First-principles data

Calculations on orthorhombic CaPd3P [#41] with r2SCAN meta-GGA yield a D_calc of 7.28 g/cm³, an energy above the convex hull of competing phases of -14 meV per atom, an E_coh of 4.41 eV atom⁻¹ and a density of states at the Fermi energy of 0.29 per eV per atom.
With r2SCAN meta-GGA, we obtain for HfMnFe2Co4 [I4/mmm] a maximum atomic magnetic moment μ_max of 3.49 μ_B, a J_s of 1.72 T, an unsigned degree of spin polarisation at E_F of 79 % and an energy gain of the FM state over the most stable alternative spin configuration of 82 meV per magnetic atom.
With HSE06 hybrid DFT, we obtain for orthorhombic Zn2GaPN4 [#31] a formation energy from the elements of -0.50 eV atom⁻¹.
Calculations on tetragonal PbTh2O2 [#139] with Meep, on r2SCAN yield a polarization extinction ratio (PER) of the wire grid at 365 nm of 25.8 dB and a wire-grid polarizer transmittance at 365 nm of 65 %.
Calculations on tetragonal Nd3Bi2O2 [#139] with r2SCAN+rVV10 yield a volume of 24.8 Å³ per atom.
With r2SCAN meta-GGA, we obtain for hexagonal RuB3 [#187] a magnetic moment per atom of 0.00 μ_B/atom.
Calculations on tetragonal CsMnBi [#129] (temperature: 300, mass of: Mn, mass: 130.0) with Boltzmann equation in r2SCAN+rVV10, with Mn's mass set to 130 yield a mean fractional linewidth ⟨Γ/ω⟩ at room temperature from the phonon BTE (r2SCAN, one element assigned a different mass) of 1.43 %, a relative coherence contribution to the lattice thermal conductivity at room temperature (BTE, r2SCAN, one element's mass changed) of 2.19 %, a four-phonon contribution to the total scattering rate of heat-carrying phonons at room temperature with one element's mass modified (BTE, r2SCAN) of 11.0 % and a phonon mean free path at 50% cumulative lattice thermal conductivity at room temperature (BTE, r2SCAN, one element's mass changed) of 22.9 nm.
Calculations on murdochite-type Ni6MnO8 [Fm-3m] with r2SCAN+U+rVV10 yield a volume of 9.6 Å³ per atom. When Ni6MnO8 (Fm-3m) is measured, the volume is 9.60 Å³/atom (diffraction).
With a learned potential, on a structure that the potential relaxed and DFT didn't, we obtain for monoclinic IrAl4 [#12] a volume of the MLFF-optimized structure without DFT optimization of 15.81 Å³ per atom, a MLIP formation energy (MLIP-relaxed structure, no DFT relaxation) of -0.504 eV atom⁻¹ and an energy relative to competing phases from a machine-learning potential, on a geometry optimized with the potential but not with DFT of 87 meV per atom.
With r2SCAN+rVV10, we obtain for Mg2Ga2TeSeBr4 [R3m] a magnetic moment per atom of 0.00 μ_B/atom.
Calculations on orthorhombic La2RuN3 [#71] with r2SCAN+rVV10 yield a D_calc of 7.57 g/cm³, an energy above the convex hull of competing phases of -32 meV per atom, an E_coh of 6.09 eV atom⁻¹ and a density of states at the Fermi energy of 0.04 per eV per atom.
With r2SCAN+U, we obtain for monoclinic MgMo2O7 [#15] a D_calc of 2.63 g/cm³ and an energy above the convex hull of competing phases of 45 meV per atom.